| compound | space group | case | theory | remark | result | experiment |
|---|---|---|---|---|---|---|
| tetragonal CoAu$_{2}$Zn$_{5}$ | I4/mmm, no. 139 | (100) surface plane, 5.9 Å thick | HSEsol | - | work function φ 4.57 eV | - |
| Ti3TaC3 | Cmcm | - | HSE | - | density of states N(E) averaged over approximately E$_{F}$ ± 0.4 eV 0.278 states/eV per atom | - |
| ScS | P63/mmc | - | GGA-PBEsol | - | density of states N(E) averaged over approximately E$_{F}$ ± 0.4 eV 0.400 states/eV per atom | - |
| cubic MgRh$_{2}$In | Fm$\bar{3}$m, no. 225 | (110) surface plane, 8.9 Å thick | r²SCAN | - | γ$_{surf}$ 1.67 J m⁻² | - |
| rhombohedral CaNi$_{4}$O$_{8}$ | R$\bar{3}$m, no. 166 | substitutional chlorine on the oxygen site (site 1 of 2), 1/16 substitution | r²SCAN | - | net spin magnetic moment per cell 5 Bohr magnetons; largest atomic spin magnetic moment 1.653 Bohr magnetons | - |
| monoclinic Sr$_{3}$Au$_{2}$Pb$_{4}$ | C2/m, no. 12 | - | GGA-PBEsol | - | density of states N(E) averaged over approximately E$_{F}$ ± 0.4 eV 0.411 states/eV per atom; polycrystalline shear modulus in the Voigt-Reuss-Hill approximation 18.15 GPa; Hill Young's modulus E$_{H}$ 47.55 GPa; highest zone-center phonon frequency of the computed cell 126.7 1/cm; Hill-averaged Poisson ratio 0.310; longitudinal acoustic velocity (polycrystalline average) 2.667 km/s | - |
| MoAlSb | - | (100) surface slab, approximately 9 Å thick, with In on the outermost Al sites | LDA | - | work function φ 4.33 eV | - |
| trigonal Ba$_{3}$Hf$_{2}$BiO$_{9}$ | P$\bar{3}$, no. 147 | substitutional yttrium on the barium site (site 2 of 2), 1/9 substitution | MACE-MPA-0 (machine-learned potential) | - | substitution energy -1.37 eV | - |
| Ta2NbCN2 | P3m1 | W substituting for Nb, 1 in 4 | HISS | - | density of states N(E) averaged over approximately E$_{F}$ ± 0.4 eV 0.300 states/eV per atom | - |
| BeZnS2 | I-42d | Ga substituting for Zn, 1 in 8 | r²SCAN | - | calculated widest band gap in the vicinity of the Fermi level 2.536 eV; calculated E$_{gap}$ (HOMO-LUMO) 0.000 eV | - |
| Zn6S5Te | C2 | (100) surface, 11.6 Å film | HISS | - | EA 3.21 eV | - |
| kyanite (Al2SiO5) | P-1 | Cu substituting for Si (site 2 of 2), 1 in 8 | optB88-vdW | doubtful: it includes the strain energy of another functional's geometry | substitution energy 9.82 eV | - |
| TiP2O6F2 | P-3m1 | sheet, 1 layer | HISS | - | m$_{e}$* 1.05 mₑ | - |
| tetragonal RbZn$_{4}$As$_{3}$ | P4/mmm, no. 123 | neutral fluorine at an interstitial site, periodic cell with 32 atoms | r²SCAN | - | calculated widest band gap in the vicinity of the Fermi level 0.293 eV; calculated E$_{gap}$ (HOMO-LUMO) 0.000 eV | undoped RbZn4As3 (P4/mmm): band gap = 0.58 eV (polycrystal, Arrhenius fit of intrinsic resistivity above 595 K) |
| famatinite-type Cu$_{3}$SbSe$_{4}$ | - | substitutional platinum on the copper site (site 2 of 2), 1/12 substitution | r²SCAN | - | a-axis lattice constant 5.668 Å; cell length c 11.38 Å; average distance from the dopant site to its 4 nearest neighbors 2.442 Å; change in cell volume per atom 0.884 % | - |
| tetragonal TiRh$_{8}$ | I4/mmm, no. 139 | - | PET-OMAD-S (machine-learned potential) | without LO-TO splitting | ω$_{max}$(Γ) 254 1/cm | - |
| fergusonite yttrium orthoniobate | - | substitutional hafnium on the yttrium site, 1/8 substitution | r²SCAN | - | a-axis lattice constant 7.018 Å; b-axis length 10.91 Å; cell length c 5.076 Å; average distance from the dopant site to its 8 nearest neighbors 2.227 Å; change in cell volume per atom -1.575 % | - |
| tetragonal CuIn$_{5}$ | I4/mcm, no. 140 | substitutional iron on the copper site, 1/4 substitution | r²SCAN | - | electron spin polarization in an energy window around E$_{F}$ -10.74 %; net spin magnetic moment per cell 1.813 Bohr magnetons; largest atomic spin magnetic moment 2.645 Bohr magnetons | - |
| orthorhombic Tl$_{3}$FeCl$_{5}$ | Fmmm, no. 69 | - | PBEsol+DMFT | - | long-time d-shell moment in the paramagnet (maximum over sites) 3.830 Bohr magnetons; max. instantaneous d moment 3.853 Bohr magnetons | - |
| tetragonal CaMgY$_{2}$ | P4/mmm, no. 123 | (110) surface plane, 10.6 Å thick | WC | - | work function φ 2.24 eV | - |
| trigonal Zr$_{3}$Ti$_{2}$NbN$_{6}$ | P3m1, no. 156 | substitutional carbon on the nitrogen site (site 3 of 6), 16.7% C doping | r²SCAN | - | a-axis lattice constant 3.162 Å; cell length c 15.40 Å; average distance from the dopant site to its 6 nearest neighbors 2.237 Å; change in cell volume per atom 1.236 % | - |
| In4HgTe3 | P2/c | Bi substituting for Te (site 2 of 3), 1 in 12 | r²SCAN | - | density of states N(E) averaged over approximately E$_{F}$ ± 0.4 eV 0.353 states/eV per atom | - |
| CoVS3 | P21/m | (100) surface, 11.6 Å film | HSE | - | work function φ 6.17 eV | - |
| monoclinic Mg$_{2}$ZnCdSSe$_{3}$ | Cm, no. 8 | - | PET-OMat-S (machine-learned potential) | - | formation enthalpy -0.98 eV/atom | - |
| Al25Te2P27 | R3m | far pair | SevenNet-l3i5 (machine-learned potential) | - | pair interaction energy (negative = attractive) 0.073 eV | - |
| Al4CO4 | Cmc21 | Pb substituting for Al (site 3 of 3), 12.5% Pb | HSE | - | calculated widest band gap in the vicinity of the Fermi level 1.567 eV; calculated E$_{gap}$ (HOMO-LUMO) 1.567 eV; net spin magnetic moment per cell 1 Bohr magnetons; largest atomic spin magnetic moment 0.368 Bohr magnetons | - |
| ZrSn4S2Se8 | Cm | sheet, 1 layer | SevenNet-0+D3(BJ) (machine-learned potential) | - | formation enthalpy -0.54 eV/atom | - |
| SbS2 | - | Te substituting for S (next to 1 Sb) in a sheet, 1 in 20 | r²SCAN+D4 | - | substitution energy 0.69 eV | - |
| tetragonal cadmium diarsenide (CdAs$_{2}$) | I4$_{1}$22, no. 98 | substitutional tungsten on the cadmium site, 1/8 substitution | MS-PBEl | doubtful: the moment doesn't fit the electron count, so bands are partly filled on this k-mesh | calculated E$_{gap}$ (HOMO-LUMO) 0.000 eV | - |
| beta-zinc orthoarsenite | - | - | HSE | doubtful: it includes the strain energy of another functional's geometry | formation enthalpy -1.45 eV/atom | - |
| Ni3Sn2Sb | Cmcm | (110) surface, 5.9 Å film | LDA | doubtful: it includes the strain energy of another functional's geometry | γ$_{surf}$ 1.45 J m⁻² | - |
| trigonal dipalladium silicide (Pd$_{2}$Si) | P31m, no. 157 | substitutional cobalt on the silicon site (site 2 of 2), 1/9 substitution | GGA-PBEsol | - | density of states N(E) averaged over approximately E$_{F}$ ± 0.4 eV 0.391 states/eV per atom; electron spin polarization in an energy window around E$_{F}$ -24.19 %; net spin magnetic moment per cell 2.945 Bohr magnetons; largest atomic spin magnetic moment 2.027 Bohr magnetons | - |